DFT results

V5W2 [R-3m] / DFT (r2SCAN) / bulk modulus: 225 GPa
Co<sub>7</sub>Ge<sub>3</sub>Si [P-6m2, hexagonal] / SevenNet-l3i5 (machine-learned potential) / shear modulus (Hill average): 43.64 GPa / Young's modulus (Hill average): 120.5 GPa / elastic constant C11: 258.8 GPa / elastic constant C12: 198.4 GPa / elastic constant C13: 82.74 GPa / elastic constant C33: 281.3 GPa
Sc<sub>2</sub>Ir<sub>3</sub>PdSi<sub>4</sub> [P-4m2, tetragonal] / SevenNet-0 (machine-learned potential) / bulk modulus: 169 GPa
Ag<sub>2</sub>Ir<sub>5</sub> [I4/mmm, tetragonal] / DFT (r2SCAN) / density: 18.60 g/cm³ / mean distance to the nearest neighbour: 2.690 Å / lattice constant a: 2.736 Å / lattice constant c: 28.08 Å / mean distance from the Ir site to its first shell of neighbours: 2.810 Å
KRb2Ag3BiSb [R3m, rhombohedral] / optB88-vdW / lowest optical phonon at the zone centre (negative if imaginary): 46.49 cm⁻¹
Pb6STe5 [C2/m], +1% biaxial strain in the (010) plane / hybrid DFT (HSE06) / calculated band gap: 1.06 eV
Al4PNSb2 [I-42m] / MACE-MPA-0 (machine-learned potential) / volume: 21.2 Å³/atom
Li<sub>7</sub>TaO<sub>6</sub> [R3, rhombohedral], +1% biaxial strain in the (10-10) plane / GLLB-SC (remark: doubtful) / mean electron mass: 3.78 m_e
SnGeS<sub>3</sub>, sheet, +1% biaxial strain in its plane / DFT (r2SCAN) / calculated band gap: 2.39 eV
CaPb2O5 [C2/c] / AK13 / mean electron mass: 0.36 m_e
La<sub>3</sub>In<sub>3</sub>Se<sub>2</sub>S<sub>4</sub> [P1, triclinic] / DFT-PBEsol / density: 5.107 g/cm³ / mean distance to the nearest neighbour: 2.852 Å / lattice constant a: 7.278 Å / lattice constant b: 7.369 Å / lattice constant c: 7.616 Å / mean distance from the La site to its 6 nearest neighbours: 2.913 Å
Ti<sub>2</sub>TaMn<sub>3</sub> [P4/mmm, tetragonal] / MACE-MPA-0 (machine-learned potential) / energy of formation: -0.31 eV/atom
delafossite InAgO<sub>2</sub>, +2.25% shear strain between [1-100] and [11-20] / SCAN (remark: doubtful) / hole mass (harmonic mean over directions): 0.966 m_e
PdNi3Au3In3 [P3m1], -2.4% biaxial strain in the (0001) plane / AM05 / density of states within about 0.2 eV of the Fermi level: 0.527 states/eV per atom
BaMn<sub>2</sub>Ge<sub>2</sub> [I4/mmm, tetragonal] / DFT (LDA) / calculated band gap: 0.00 eV
Zr<sub>4</sub>Ru<sub>2</sub>NiGa [R-3m, rhombohedral] / SevenNet-0 (machine-learned potential) / volume: 17.9 Å³/atom
HfZrTiSe<sub>6</sub> [P312, trigonal] / hybrid DFT (HSE06) / calculated smallest direct gap: 1.394 eV
Ti<sub>3</sub>Au<sub>3</sub>Zn<sub>3</sub>Al<sub>2</sub>Ga [P-1, triclinic], P-1 order with 44% unlike pairs / r²SCAN+SOC / density of states within about 0.4 eV of the Fermi level: 0.548 states/eV per atom
La<sub>3</sub>Ni<sub>2</sub>Sn<sub>7</sub> [Cmmm, orthorhombic], -2.4% uniaxial strain along [010], other dimensions held / DFT (r2SCAN) / mean distance to the nearest neighbour: 2.778 Å / shortest distance from La to its first shell of neighbours: 3.273 Å / longest distance from La to its first shell of neighbours: 3.624 Å
SiIn [I-4m2, tetragonal] / DFT (r2SCAN) / density of states within about 0.2 eV of the Fermi level: 0.454 states/eV per atom / mean Fermi velocity: 10.42 10⁵ m/s
CsPbBr3 [P4/mbm] / hybrid DFT (HSE06) / mean electron mass: 0.24 m_e
Cs<sub>2</sub>Zn<sub>3</sub>Cd<sub>5</sub>P<sub>2</sub>As<sub>4</sub> [Fmm2, orthorhombic] / SevenNet-0 (machine-learned potential) / volume: 26.7 Å³/atom
NbZn<sub>2</sub>In [P4/mmm, tetragonal], on the lattice of NbZn2Al / PET-MAD-S 1.6 (machine-learned potential) / bulk modulus: 176 GPa
Na<sub>2</sub>TlInBr<sub>4</sub> [P2/m, monoclinic], P2/m order with 46% unlike pairs / hybrid DFT (HSE06) / calculated band gap: 3.18 eV
Pb4HgSe5 [I4/mmm] / PET-OMat-S (machine-learned potential) / energy of formation: -0.45 eV/atom
lead hexafluorozirconate [Cmme, orthorhombic] / DFT-PBEsol (remark: doubtful) / mean electron mass: 2.22 m_e
SnGe<sub>3</sub>Se<sub>3</sub>Te [Amm2, orthorhombic] / SevenNet-l3i5 (machine-learned potential) / energy of formation: -0.24 eV/atom
Tl<sub>2</sub>TeCl<sub>4</sub>I<sub>2</sub> [I4/m, tetragonal] / DFT (r2SCAN) / energy of formation: -0.84 eV/atom
TaW<sub>2</sub>Co [Fm-3m, cubic] / PET-OMat-S (machine-learned potential) (remark: not the ground state) / volume: 15.4 Å³/atom
C<sub>20</sub>H<sub>16</sub> [P-1, triclinic], at 4.5 GPa / r²SCAN+D3(BJ) / volume: 7.5 Å³/atom; vs experimental value: C20H16 (P-1) at ambient pressure: volume 9.36 Å³/atom (143 K, diffraction)
Ag<sub>2</sub>CoSnS<sub>4</sub> [I-4, tetragonal] / AK13 / net moment: 0.00 μB/atom
Ga<sub>3</sub>NBi<sub>2</sub> [P4/mmm, tetragonal] / DFT-PBEsol (remark: without LO-TO splitting) / top optical phonon: 241 cm-1